Computed values

HfZr2O6 (P-3m1)
functional: WC
computed smallest direct gap: 3.590 eV

alpha-PtO2 (No. 164), (0001)-plane biaxial strain: +3.6%, cell clamped out of plane
functional: PBE+D3(BJ)
static dielectric constant: 12.1

ordered MnSe0.5Te0.5, 2D sheet
functional: DFT-PBE
net magnetic moment: 0.70 μB/atom

ZrHf3O8 (Cm)
functional: DFT-PBEsol
remark: doubtful
hole mass (harmonic mean over directions): 4.708 m_e

Ta2HfMgO8 (No. 5), +1% [001] uniaxial strain, lateral dimensions fixed
functional: DFT-PBE
computed smallest direct gap: 3.876 eV

EuGe2-type CaSi2, (11-20)-plane biaxial strain: -2.25%, cell clamped out of plane
functional: DFT-PBEsol
lowest optical phonon at the zone centre (negative if imaginary): 199.2 cm⁻¹

CoMnLa2Si2 (No. 115), +2.4% uniaxial strain parallel to [110]
functional: DFT-PBEsol
volume: 19.5 Å³/atom

In2AuAg5 (No. 21), +1.6% uniaxial strain parallel to [010]
functional: DFT (LDA)
uniaxial stress, positive in tension: 1.280 GPa

SrTiO3 (P4mm)
functional: DFT-PBE
volume: 12.3 Å³/atom
lab value: SrTiO3 (Pm-3m): volume = 11.85 Å³/atom (diffraction)

Bi2Te2Se (No. 166)
functional: SevenNet-0+D3(BJ) (machine-learned potential)
volume: 31.7 Å³/atom

Al6FeMo (No. 12)
functional: WC
computed band gap: 0.00 eV

15R-SiC, biaxially strained by +2.4% in the (0001) plane
functional: DFT-PBEsol
volume: 10.8 Å³/atom
lab value: unstrained SiC (P3m1): volume = 10.33 Å³/atom (diffraction)